In₂Al₃P₅ (I4̄m2, #119), V_{P}× defect (next to 2 Al and 2 In), 30-atom cell
functional: rev-vdW-DF2
calculated widest gap in the density of states around EF: 0.770 eV
calculated energy of the lowest unoccupied state relative to the highest occupied state: 0.000 eV

Mg2Zn5O7 (C2/m), In substituting for Zn (site 1 of 3), 1 in 15
functional: optB88-vdW
calculated widest gap in the density of states around EF: 1.488 eV
calculated energy of the lowest unoccupied state relative to the highest occupied state: 0.000 eV

Mn₃WO₆ (R3, #146), V_{Mn}× defect (site 1 of 3), 40-atom cell
functional: HSE06 hybrid DFT
calculated widest gap in the density of states around EF: 2.264 eV
calculated energy of the lowest unoccupied state relative to the highest occupied state: 2.264 eV
total spin magnetic moment of the cell: 23 μ_B
highest spin magnetic moment among all atomic sites: 4.412 μ_B

K₄Ta₃BiO₁₂ (Im3̄m, #229), V_{O}× defect (next to 1 Bi and 1 Ta), 40-atom cell
functional: r2SCAN meta-GGA
calculated widest gap in the density of states around EF: 0.924 eV
calculated energy of the lowest unoccupied state relative to the highest occupied state: 0.924 eV

NaZnP (P6₃/mmc, #194), Li_{Zn} defect, 1 in 8
functional: DD-RSH-CAM
remark: doubtful: a missing or small moment may come from starting with too little spin, or none
calculated widest gap in the density of states around EF: 1.785 eV
total spin magnetic moment of the cell: 0.000 μ_B
highest spin magnetic moment among all atomic sites: 0.000 μ_B

WMo₃S₆Se₂ (Imm2, #44), Hᵢ× defect, 24-atom cell
functional: HSE06+D3(BJ)
remark: doubtful
calculated widest gap in the density of states around EF: 0.879 eV
total spin magnetic moment of the cell: 0.500 μ_B
highest spin magnetic moment among all atomic sites: 0.161 μ_B

SrPb₂Te₃ (P3̄m1, #164), V_{Te}× defect (next to 3 Pb and 3 Sr), 24-atom cell
functional: evGW0@PBEsol
calculated widest gap in the density of states around EF: 1.016 eV
calculated energy of the lowest unoccupied state relative to the highest occupied state: 1.016 eV

WMoSe₂Te₂, V_{Te}× defect in a sheet, 36-atom cell
functional: HISS
calculated widest gap in the density of states around EF: 1.574 eV
calculated energy of the lowest unoccupied state relative to the highest occupied state: 1.574 eV

BaScCuS₃ (Cmcm, #63), As_{S} defect (6-fold site), 1 in 18
functional: r2SCAN meta-GGA
calculated widest gap in the density of states around EF: 0.941 eV
calculated energy of the lowest unoccupied state relative to the highest occupied state: 0.000 eV
experiment: BaScCuS3 (Cmcm): optical gap 2.06 eV (at an unstated temperature, by diffuse reflectance, on a powder)

bismuth oxyselenide (Bi₂O₂Se) (I4/mmm, #139)
functional: PBEsol+D3
calculated widest gap in the density of states around EF: 0.454 eV
calculated energy of the lowest unoccupied state relative to the highest occupied state: 0.454 eV

BaSrS2O8 (P-3m1), La substituting for Sr, 25% La
functional: HSE06 hybrid DFT
calculated widest gap in the density of states around EF: 5.532 eV
calculated energy of the lowest unoccupied state relative to the highest occupied state: 0.740 eV
total spin magnetic moment of the cell: 1 μ_B
highest spin magnetic moment among all atomic sites: 0.300 μ_B

GeSiN₂O (Cc, #9), Ga_{Si} defect, 25% Ga
functional: DFT-LDA
calculated widest gap in the density of states around EF: 3.275 eV
calculated energy of the lowest unoccupied state relative to the highest occupied state: 0.000 eV

HPbSeBr (C2/m, #12)
functional: DD-RSH-CAM
calculated widest gap in the density of states around EF: 2.727 eV
calculated energy of the lowest unoccupied state relative to the highest occupied state: 2.727 eV

BaSrMnO₄ (I4mm, #107), Al_{Mn} defect, 1 in 4
functional: HSE06 hybrid DFT
calculated widest gap in the density of states around EF: 1.683 eV
calculated energy of the lowest unoccupied state relative to the highest occupied state: 0.249 eV
total spin magnetic moment of the cell: 2 μ_B
highest spin magnetic moment among all atomic sites: 2.744 μ_B

ZrSiC2 (P3m1), Nb substituting for Zr, 1 in 9
functional: HSE06 hybrid DFT
calculated widest gap in the density of states around EF: 1.258 eV
calculated energy of the lowest unoccupied state relative to the highest occupied state: 0.000 eV

rocksalt lead selenide
functional: HSE06 hybrid DFT
calculated widest gap in the density of states around EF: 0.808 eV
calculated energy of the lowest unoccupied state relative to the highest occupied state: 0.808 eV
experiment: band gap 0.26 eV (NaCl type, at L)